{"compound": "InGe2SbTe5", "space_group": "P3m1", "method": "hybrid DFT (HSE06)", "computed E_gap [eV]": 0.32}
{"compound": "hexagonal tungstic oxide", "space_group": "P6/mmm", "system": "+2% strain applied along the [1-100] axis", "method": "RPBE", "computed E_gap [eV]": 0.54, "observed": "WO3 (P6/mmm): band gap 2.81 eV (nanostructure, UV-vis diffuse reflectance)"}
{"compound": "WN (tungsten mononitride)", "space_group": "P6_3/mmc", "system": "+0.75% strain applied along the [1-100] axis", "method": "DFT-PBE", "computed E_gap [eV]": 0.00}
{"compound": "LaIr3Si2", "space_group": "P6/mmm", "system": "biaxially strained by -3% in the (0001) plane", "method": "rVV10", "computed E_gap [eV]": 0.00}
{"compound": "WMoS2Se2", "space_group": "P3m1", "system": "external pressure of 1.5 GPa", "method": "PBE0@PBE", "computed E_gap [eV]": 1.72, "observed": "WMoS2Se2 (alloy, P63/mmc): optical gap 1.74 eV (nanostructure, UV-Vis absorbance)"}
{"compound": "Mn3Fe3Sn2", "space_group": "P-6m2", "system": "biaxially strained by -1.5% in the (0001) plane", "method": "DFT (r2SCAN)", "computed E_gap [eV]": 0.00}
{"compound": "Ga3AlAs4", "space_group": "Pm", "system": "[001], [100] shear strain component = +3%", "method": "hybrid DFT (HSE06)", "computed E_gap [eV]": 1.18, "observed": "Ga0.75Al0.25As (alloy, F-43m): band gap 1.81 eV (film, 300 K, direct, reflectivity)"}
{"compound": "antiperovskite La3InN", "space_group": "Pm-3m", "system": "+2.4% biaxial strain in the (001) plane", "method": "RPBE", "computed E_gap [eV]": 0.00}
{"compound": "WMo3S6Se2", "space_group": "Pm", "system": "-1% strain applied along the [010] axis", "method": "PBE0@PBE", "computed E_gap [eV]": 2.03}
{"compound": "ZrPtS2Te2", "space_group": "Cm", "method": "DFT-PBE", "computed E_gap [eV]": 0.00}
{"compound": "L12 Ni3Pt", "method": "PW91", "computed E_gap [eV]": 0.00}
{"compound": "MgTaNbO6", "space_group": "P4_2nm", "system": "biaxially strained by +2.25% in the (001) plane", "method": "mBJ", "computed E_gap [eV]": 3.35}
{"compound": "InGa5Sc2N8", "space_group": "P-42m", "method": "DFT-PBEsol", "computed E_gap [eV]": 2.02}
{"compound": "Cd2ZnTe3", "space_group": "Imm2", "method": "PBE0", "computed E_gap [eV]": 2.36}
{"compound": "ThGeO4 (thorium orthogermanate)", "space_group": "I4_1/amd", "system": "-1% strain applied along the [100] axis", "method": "DFT (LDA)", "computed E_gap [eV]": 3.91}
{"compound": "InVO4 (indium orthovanadate)", "space_group": "Cmmm", "method": "GW (G0W0 from PBE)", "computed E_gap [eV]": 1.49}
{"compound": "AlS (aluminium monosulfide)", "system": "2D form", "method": "LDA+SOC", "computed E_gap [eV]": 2.02}
{"compound": "fluorite titanium(IV) oxide", "method": "DFT (LDA)", "computed E_gap [eV]": 1.06, "observed": "TiO2 (phase not stated): band gap 3.1 eV (approximate)"}
{"compound": "Pb2ZrTiO6 (lead zirconate titanate 50/50)", "space_group": "Pmm2", "system": "external pressure of 5 GPa", "method": "HSEsol", "remark": "doubtful: the result may have an error that comes from the set-up or the analysis", "computed E_gap [eV]": 3.36}
{"compound": "Ga3AlP2Sb2", "space_group": "Pmm2", "method": "HSE06@PBE", "computed E_gap [eV]": 0.79}
{"compound": "Na4Zn4AsP3", "space_group": "P-43m", "method": "DFT-PBE", "computed E_gap [eV]": 0.29}
{"compound": "Bi2S3 (bismuth trisulfide)", "system": "2D form, in-plane strain: +2%, biaxial", "method": "DFT (r2SCAN)", "computed E_gap [eV]": 1.67}
{"compound": "Ga2Ge2S5", "system": "2D form", "method": "DFT-PBE", "computed E_gap [eV]": 0.00}
{"compound": "Rh (metallic rhodium)", "method": "DFT-PBEsol", "computed E_gap [eV]": 0.00, "observed": "band gap 0 eV (a metal, no gap)"}
{"compound": "BiTaSe4", "system": "2D form, +1% in-plane uniaxial strain perpendicular to the shortest lattice vector", "method": "DFT-PBEsol", "computed E_gap [eV]": 0.00}
{"compound": "CaI2 (calcium diiodide)", "space_group": "Pnnm", "method": "r²SCAN+D4", "computed E_gap [eV]": 3.94, "observed": "CaI2 (P-3m1): band gap 6.0 eV"}
{"compound": "hexagonal caesium magnesium chloride", "space_group": "P6_3/mmc", "system": "+1.5% strain applied along the [0001] axis", "method": "DFT-PBE", "computed E_gap [eV]": 5.06, "observed": "unstrained CsMgCl3 (P63/mmc): band gap 8.5 eV"}
{"compound": "CuAu-ordered AlGaAs2", "system": "-1% strain applied along the [100] axis", "method": "hybrid DFT (HSE06)", "computed E_gap [eV]": 1.86}
{"compound": "BiSbCl6", "system": "2D form", "method": "DFT (r2SCAN)", "computed E_gap [eV]": 3.18}
{"compound": "BiIn3O6", "space_group": "R3", "method": "DFT-PBE", "computed E_gap [eV]": 1.74}
{"compound": "cubic argentous oxide", "method": "hybrid DFT (HSE06)", "computed E_gap [eV]": 1.12, "observed": "band gap 1.4 eV (direct, approximate)"}
{"compound": "AlGaB2P4", "space_group": "P-42m", "method": "DFT (LDA)", "computed E_gap [eV]": 0.63}